First-principles data

According to r2SCAN, the (01-12) surface of Cu6Mg3As4S12 in R3 (remark: may be polar) has a surface energy of 0.44 J/m².
According to r2SCAN, ordered Ni₄Ga₀.₅Al₀.₅ in R3̄m has an energy above competing phases of 25 meV/atom and a states at Fermi level of 0.83 per eV per atom.
At the r2SCAN+rVV10 level, PdGaGe2Ir2Te3 in P21/c shows a magnetic moment of 0.00 μB per atom.
According to r2SCAN, α-PbO2-type SnO₂ in Pbcn has a bulk modulus of 200 GPa. Experimentally, SnO2 (Pbcn) has a bulk modulus of 208 GPa (powder, X-ray diffraction in a diamond anvil cell).